Calculated properties

Calculations on ordered TiS0.5Se1.5 (space group P-3m1, no. 164) (12% unlike-species pairs, P-3m1 ordering) with vdW-DF-C09 yield a mean atomic volume of 20.3 Å3/atom. Calculations on trirutile WV2O6 with PBE+U yield a mean atomic volume of 11.3 Å3/atom. In the lab, WV2O6 (P42/mnm) shows a volume of 10.55 Å³/atom (diffraction). With PBE+U, we obtain for PtFe6Ge2O9 (space group I-42m) a mean atomic volume of 13.8 Å3/atom. With SevenNet-l3i5 (machine-learned potential), we obtain for TaWAl10 (space group P312) a mean atomic volume of 15.7 Å3/atom. Calculations on the platinum molybdenum sulfide PtMoS4 (space group P2/m, no. 10) with rev-vdW-DF2 yield a mean atomic volume of 18.6 Å3/atom. Calculations on intermetallic FeNi4 (space group C2/m, no. 12) (-0.8% strain applied along the [100] axis) with CHGNet 0.3.0 (machine-learned potential) yield a mean atomic volume of 10.8 Å3/atom. Calculations on the strontium titanium tin oxide Sr2TiSnO6 (space group I4/m, no. 87) ((001)-plane biaxial strain: -2.4%) with rigid-ion Morse (force field) yield a mean atomic volume of 12.4 Å3/atom. Calculations on YAlN2 (space group R-3m) (at 12 GPa) with DFT (PBEsol) yield a mean atomic volume of 10.7 Å3/atom. Calculations on Al8C3Si3 (space group C2/m, no. 12) with PET-OMat-S (machine-learned potential) yield a mean atomic volume of 15.8 Å3/atom. With DFT (LDA), we obtain for the lead magnesium iodide PbMg2I6 (space group R3m, no. 160) a mean atomic volume of 34.3 Å3/atom. With DFT (PBE), we obtain for intermetallic Ni3Ag3Sn2 (space group Pmm2, no. 25) a mean atomic volume of 16.5 Å3/atom. With vdW-DF-cx, we obtain for HfSiO4 (space group P21/c, no. 14) a mean atomic volume of 10.1 Å3/atom. In the lab, HfSiO4 (I41/amd) shows a volume of 10.73 Å³/atom (diffraction). Calculations on AgBiNI (space group Pm) (at 1.5 GPa) with PET-OMat-S (machine-learned potential) yield a mean atomic volume of 24.3 Å3/atom. Calculations on the tin zinc oxide SnZn2O3 (space group C2, no. 5) with DFT (PBEsol) yield a mean atomic volume of 13.8 Å3/atom. With SevenNet-0 (machine-learned potential), we obtain for the zirconium titanium vanadium nitride Zr2Ti2VN5 (space group R-3m, no. 166) ((0001)-plane biaxial strain: +0.8%) a mean atomic volume of 10.7 Å3/atom. With PET-OMAD-S (machine-learned potential), we obtain for L12 TaIr3 (space group Pm-3m) a mean atomic volume of 14.6 Å3/atom. Experimentally, it has a volume of 14.70 Å³/atom (diffraction).